Computed values

* trigonal HfSnS4 (P3m1), Zr-on-Hf substitution, substituted fraction x = 1/4: rev-vdW-DF2 ΔE_sub 0.1 eV
* C, substitutional N in a sheet, substituted fraction x = 1/32: DFT (PBE) (remark: doubtful) M_tot per cell 0.500 μ_B, largest on-site spin moment 0.054 μ_B
* rhombohedral LiYS2 (R-3m): HSE06@PBE computed smallest direct gap 4.020 eV
* MoPt2-type VPt2(001) slab (Immm), film thickness 8.4 Å: r2SCAN meta-GGA (remark: doubtful: it includes the strain energy of another functional's geometry) surface energy σ 2.4 J m⁻²
* MnP-type PtGe: DFT (PBEsol) cell volume per atom 16 A^3/atom [measured: volume = 16.08 Å³/atom (diffraction)]
* tetragonal In2SbAs (P-4m2): DFT (PBE) ΔH_mix relative to InSb (F-43m) and InAs (F-43m) 21.08 meV atom⁻¹
* tetragonal Cu2ZnSnS4 (I-4), Mn-on-Cu substitution (site 2 of 2), 25% Mn-doped, under -0.8% (001) epitaxial strain: PBE+U (remark: doubtful: the moment doesn't fit the electron count, so bands are partly filled on this k-mesh) M_tot per cell 4.337 μ_B, largest on-site spin moment 4.086 μ_B
* 8H-SiC (P63mc), N-on-C substitution (site 1 of 4), 12.5% N substitution: DFT (PBE) (remark: doubtful) M_tot per cell 0.340 μ_B, largest on-site spin moment 0.055 μ_B
* monoclinic CSi2N4(010) slab (P21/m), film thickness 5.5 Å: r2SCAN meta-GGA computed band gap E_g 2.9 eV
* tetragonal VZr2NbO8 (I-4): LAK (remark: doubtful: it includes the strain energy of another functional's geometry) E_form -3.4 eV per atom
* rhombohedral Sb2S3 (R-3m), sheet, thickness of 3 layers: DFT (PBE) valence band maximum below the vacuum level 5.5 eV
* trigonal TiNbAlC(10-10) slab (P-3m1), film thickness 8.0 Å: DFT (PBE) mean density of states in a window of roughly ±0.2 eV centred on E_F 0.635 states/eV per atom
* tetragonal NaLiPtH4 (I-4m2): DFT (PBE) bulk modulus K 27 GPa
* tetragonal Ni2AuSn (P4/mmm), Cd-on-Sn substitution, substituted fraction x = 1/8: r2SCAN meta-GGA mean density of states in a window of roughly ±0.4 eV centred on E_F 0.547 states/eV per atom
* ferroelectric LiTaO3(11-20) slab (R3c), film thickness 10.4 Å: DFT (PBE) valence band maximum below the vacuum level 6.7 eV
* orthorhombic Si3GeO8 (Cmmm), neutral Ge-on-Si antisite (site 1 of 2), 24-atom simulation cell, with respect to the elemental phases: SevenNet-l3i5 (machine-learned potential) formation energy 3.3 eV
* TiP-type ZrAs (P63/mmc), P-on-As substitution (site 1 of 2), substituted fraction x = 1/16: r2SCAN meta-GGA mean density of states in a window of roughly ±0.4 eV centred on E_F 0.332 states/eV per atom
* ZnO (P42/mnm), (100) surface, 11.1 Å film: WC valence band maximum below the vacuum level 5.7 eV [measured: ZnO (P63mc): ionisation energy = 7.3 eV (n-type, photoelectric emission)]
* tetragonal HfO2(100) slab (P42/nmc), film thickness 8.9 Å: HSE06@PBE computed band gap E_g 4.9 eV [measured: bulk HfO2 (monoclinic, P21/c): band gap = 5.7 eV]
* trigonal Ca2SbCl (P3m1): PBE+D3 (remark: doubtful: it includes the strain energy of another functional's geometry) E_form -1.5 eV per atom
* marcasite-type FeSe2(010) slab, film thickness 8.7 Å: r2SCAN meta-GGA (remark: doubtful) CBM depth below vacuum 5.0 eV
* tetragonal FeO (P42/mmc): r2SCAN meta-GGA (remark: not the ground state) magnetic moment per atom 1.9 μ_B/atom
* orthorhombic BaSrFe4P3Br3 (Amm2): r2SCAN meta-GGA (remark: doubtful: it includes the strain energy of another functional's geometry) ΔH_mix relative to Ba2Fe4P3Br3 (Amm2) and Sr2Fe4P3Br3 (Amm2) -9.591 meV atom⁻¹
* cubic EuF2: DFT (PBEsol) lattice parameter along the a axis 5.750 Å, D_calc 6.637 g/cm3, mean nearest-neighbour distance 2.490 Å, minimum nearest-neighbour distance 2.490 Å [measured: a = 5.8 Å (fluorite, 298 K), density = 6.5 g/cm³ (cubic)]